DFT results

At the HSE level, RuCu3 [Pm-3m] shows a bulk modulus of 175 GPa.
At the GGA-PBEsol level, monoclinic Ag5Ba2LaSSe5 [#8] ((010) in-plane biaxial strain of +0.5%) (remark: doubtful) shows a mean electronic relative permittivity of 8.484 and a long-wavelength refractive index (mean over directions) of 2.913.
According to r²SCAN, Ga2Al2As3P [Fmm2] (remark: without LO-TO splitting) has a highest zone-center phonon frequency of 416 cm-1.
At the MS2 level, tetragonal CuGaHf4 [#97] (remark: doubtful: it includes the strain energy of another functional's geometry) shows a formation energy of -0.3 eV/atom.
According to r²SCAN, cubic AlCuRh2 [#225] (remark: without LO-TO splitting) has a highest zone-center phonon frequency of 306 cm-1.
At the GGA-PBEsol level, trigonal BaCu2S2 [#164] shows a formation energy of -0.9 eV/atom.
According to MACE-MPA-0 (machine-learned potential), hexagonal Al3Cu2NiY3 [#189] has a formation energy of -0.5 eV/atom.
At the r²SCAN level, tetragonal Mg2STe [#122] (P = 2 GPa) shows a lowest optical phonon at the zone centre (negative if imaginary) of 68.15 cm⁻¹, a mean lattice thermal conductivity at 300 K of 8.133 W/(m K), a lattice thermal conductivity across the c axis at 300 K of 8.238 W/(m K), a lattice thermal conductivity along the c axis at 300 K of 7.922 W/(m K) and a mean lattice thermal conductivity at 300 K with a single isotope of each element of 8.455 W/(m K).
At the optB88-vdW level, tetragonal IrNbTa2 [#131] (remark: doubtful: it includes the strain energy of another functional's geometry) shows a formation energy of -0.5 eV/atom.
At the PET-OMat-S (machine-learned potential) level, Al2B2AsP3 [Pm] shows a bulk modulus of 104 GPa.
According to r²SCAN, orthorhombic AuO3Sc [#65] has a hole mass (harmonic mean over directions) of 2.072 m_e.
According to EAM (force field), L12 Co3Ta [#221] ((001) in-plane biaxial strain of -0.75%) has a lowest optical phonon at the zone centre (negative if imaginary) of 155.9 cm⁻¹.
According to HISS, orthorhombic CuV5 [#65] (remark: without LO-TO splitting) has a highest zone-center phonon frequency of 291 cm-1.
At the BLYP level, MgW2Si2 [P4/mbm] shows a formation energy of 0.1 eV/atom.
At the HSE level, tetragonal PdTa [#129] (remark: without LO-TO splitting) shows a highest zone-center phonon frequency of 204 cm-1.
At the vdW-DF level, orthorhombic SnS (tin(II) sulfide) [#36] (P = 2 GPa) shows a computed smallest direct gap of 1.147 eV. As measured, SnS (alpha-SnS, orthorhombic Pnma) at ambient pressure has a smallest direct gap of 1.3 eV (single crystal, 300 K, spectroscopic ellipsometry).
At the LDA level, trigonal As2B2GaN [#156] (P = 1.5 GPa) (remark: doubtful: the gap is so narrow that the bands may be crossed or inverted) shows a computed smallest direct gap of 0.037 eV.
According to HSE06+D3(BJ), GaBiSe [P21/m] (on the lattice of AlBiSe) has a lowest optical phonon at the zone centre (negative if imaginary) of 43.45 cm⁻¹.
According to GGA-PBEsol, GaAl3N2P2 [P3m1] has a volume of 15 Å³/atom.
At the WC level, tetragonal AsBi2SbTl4 [#82] shows a formation energy of 0.2 eV/atom.
At the GGA-PBEsol level, rhombohedral CdSe4Zn3 [#160] shows a computed band gap of 0.8 eV. Experiment gives CdSe4Zn3 (alloy, F-43m) a band gap of 2.46 eV (film, 15 K, photoluminescence).
According to MACE-MPA-0 (machine-learned potential), monoclinic BaCu3O6Sr2 [#12] has a bulk modulus of 106 GPa.
At the r²SCAN level, tetragonal Ni2Si3 [#139] shows a volume of 12 Å³/atom.
At the r²SCANh level, rhombohedral GeInSbSe4 [#160] (+4.5% [11-20]/[0001] shear strain) shows a computed smallest direct gap of 0.366 eV.